{"formula": "orthorhombic ordered Sn0.125Si0.875", "sg": "Cmm2, No. 35", "xc": "GFN1-xTB (tight binding)", "volume per atom [Å^3/atom]": 24.3}
{"formula": "monoclinic SiO2 (silica)", "sg": "P21, No. 4", "xc": "DFT (PBEsol)", "volume per atom [Å^3/atom]": 15.4, "expt.": "SiO2 (P3221): volume 12.55 Å³/atom (diffraction)"}
{"formula": "zircon-type scandium arsenate", "xc": "DFT (r2SCAN)", "volume per atom [Å^3/atom]": 11.6}
{"formula": "orthorhombic Sc2GaAl2N5", "sg": "Imm2, No. 44", "xc": "PET-OMat-S (machine-learned potential)", "volume per atom [Å^3/atom]": 12.4}
{"formula": "monoclinic HfZrSn2S4Se4", "sg": "C2/m, No. 12", "xc": "r²SCAN+rVV10", "volume per atom [Å^3/atom]": 24.5}
{"formula": "trigonal Al5GaP3As3", "sg": "P31m, No. 157", "xc": "SevenNet-0 (machine-learned potential)", "volume per atom [Å^3/atom]": 22.2}
{"formula": "monoclinic Hf2TaC3", "sg": "C2/m, No. 12", "xc": "DFT (PBEsol)", "volume per atom [Å^3/atom]": 11.8}
{"formula": "tetragonal Ba3SrF4Cl4", "sg": "I4mm, No. 107", "xc": "DFT (PBE)", "volume per atom [Å^3/atom]": 23.3}
{"formula": "rhombohedral AlF3 (aluminum fluoride)", "sg": "R-3m, No. 166", "xc": "LAK", "volume per atom [Å^3/atom]": 11.6, "expt.": "AlF3 (R-3c): volume 10.90 Å³/atom (diffraction)"}
{"formula": "orthorhombic TiSe (titanium monoselenide)", "sg": "Pnma, No. 62", "xc": "DFT (r2SCAN)", "volume per atom [Å^3/atom]": 17.5, "expt.": "volume 17.56 Å³/atom (diffraction)"}
{"formula": "monoclinic BiSbTe3", "sg": "P2/m, No. 10", "xc": "PBE+D3(BJ)", "volume per atom [Å^3/atom]": 32.6}
{"formula": "orthorhombic MoPt2", "sg": "Immm, No. 71", "xc": "MEAM (force field)", "volume per atom [Å^3/atom]": 14.9, "expt.": "volume 14.77 Å³/atom (diffraction)"}
{"formula": "monoclinic V2TaMoC4", "sg": "C2/m, No. 12", "xc": "PET-OMAD-S (machine-learned potential)", "volume per atom [Å^3/atom]": 9.7}
{"formula": "alpha-aluminum", "xc": "r²SCAN+D3(BJ)", "volume per atom [Å^3/atom]": 15.7, "expt.": "volume 16.60 Å³/atom (diffraction)"}
{"formula": "rhombohedral SrCaSTe", "sg": "R3m, No. 160", "xc": "DFT (PBE)", "volume per atom [Å^3/atom]": 30.1}
{"formula": "orthorhombic GaAl2Sb3", "sg": "Imm2, No. 44", "xc": "MACE-MPA-0 (machine-learned potential)", "volume per atom [Å^3/atom]": 29.9}
{"formula": "rock-salt LiCl", "sg": "Fm-3m", "xc": "PW91", "volume per atom [Å^3/atom]": 17.1, "expt.": "volume 17.00 Å³/atom (diffraction)"}
{"formula": "CsRbW4O12", "sg": "F-43m", "xc": "PET-MAD-S 1.6 (machine-learned potential)", "volume per atom [Å^3/atom]": 15.2}
{"formula": "CuAu-I-type GaSb0.5As0.5", "xc": "DFT (PBE)", "volume per atom [Å^3/atom]": 26.8}
{"formula": "cubic Cr2VO4", "sg": "Fd-3m, No. 227", "xc": "PW91", "volume per atom [Å^3/atom]": 10.8}
{"formula": "NbH", "sg": "I4/mmm", "xc": "PET-MAD-S 1.6 (machine-learned potential)", "volume per atom [Å^3/atom]": 10.1}
{"formula": "monoclinic In2Ga3AlSbAs5", "sg": "Cm, No. 8", "xc": "DFT (PBEsol)", "volume per atom [Å^3/atom]": 25.4}
{"formula": "orthorhombic MnRuP2", "sg": "Pmn21, No. 31", "xc": "MACE-MPA-0 (machine-learned potential)", "volume per atom [Å^3/atom]": 12.5}
{"formula": "monoclinic SiGeN2O", "sg": "Cc, No. 9", "xc": "DFT (PBE)", "volume per atom [Å^3/atom]": 13.2}
{"formula": "trigonal LiAg2", "sg": "P-3m1, No. 164", "xc": "SCAN", "volume per atom [Å^3/atom]": 16.3}
{"formula": "AlGaZnO4", "sg": "R3m", "xc": "DFT-LDA", "volume per atom [Å^3/atom]": 10.1}
{"formula": "W2MoS6O3", "sg": "Cmmm", "xc": "PET-MAD-S 1.6 (machine-learned potential)", "volume per atom [Å^3/atom]": 22.3}
{"formula": "Cu2WS2Se2", "sg": "P2", "xc": "PET-OMat-S+D3(BJ) (machine-learned potential)", "volume per atom [Å^3/atom]": 21.8}
{"formula": "cubic B4P3N", "sg": "P-43m, No. 215", "xc": "DFT (r2SCAN)", "volume per atom [Å^3/atom]": 10.1}
{"formula": "rhombohedral Ni3SnPbS2", "sg": "R-3m, No. 166", "xc": "DFT (PBE)", "volume per atom [Å^3/atom]": 17.6}
{"formula": "rhombohedral PdAu", "sg": "R-3m, No. 166", "xc": "PET-OMat-S (machine-learned potential)", "volume per atom [Å^3/atom]": 16.6}
{"formula": "monoclinic ordered Ga0.8Al0.2As", "sg": "Cm, No. 8", "xc": "MACE-MPA-0 (machine-learned potential)", "volume per atom [Å^3/atom]": 23.6}